First-principles data

compound & symmetry & case & theory & remark & result & measured \\
\hline
Cu2VAlO4 & P-3m1 & - & CHGNet 0.3.0 (machine-learned potential) & - & bulk modulus 137 GPa & - \\
TaCu & P4/mmm & - & RPA@r²SCAN & doubtful: it includes the strain energy of another functional's geometry & energy relative to the CsCl type structure -44.02 meV/atom & - \\
monoclinic PuGe2 & No. 15 & - & PBEsol & - & volume 20.5 Å³/atom & PuGe2 (I41/amd): volume = 19.36 Å³/atom (diffraction) \\
AlB2-type yttrium disilicide & - & sheared by +3.38% between the [1-100] and [11-20] axes & HSE06 & - & computed band gap 0.00 eV & unstrained YSi2 (phase not stated): band gap = 0 eV (metallic, no gap) \\
Ti2PSb & P63/mmc & -1% uniaxial strain along [11-20] & LDA+SOC & - & density of states within about 0.2 eV of the Fermi level 0.336 states/eV per atom; energy relative to the unstrained cell 0.854 meV/atom; uniaxial stress, positive in tension -1.567 GPa & - \\
cubic TaAg3 & No. 221 & - & rev-vdW-DF2 & doubtful: it includes the strain energy of another functional's geometry & formation energy 0.64 eV/atom & - \\
Nb4W2CoCu & R-3m & - & PBEsol & - & density of states within about 0.2 eV of the Fermi level 0.805 states/eV per atom; spin polarisation near the Fermi level 19.59 %; shear modulus (Hill average) 70.55 GPa; Young's modulus (Hill average) 190.9 GPa; elastic constant C11 318.8 GPa; elastic constant C12 176.6 GPa & - \\
triclinic C12H10CuN12 & No. 2 & (001) plane strained biaxially by +0.75% & PET-OMat-S+D3(BJ) (machine-learned potential) & - & energy relative to the unstrained cell 0.080 meV/atom; mean in-plane stress, positive in tension 0.144 GPa & - \\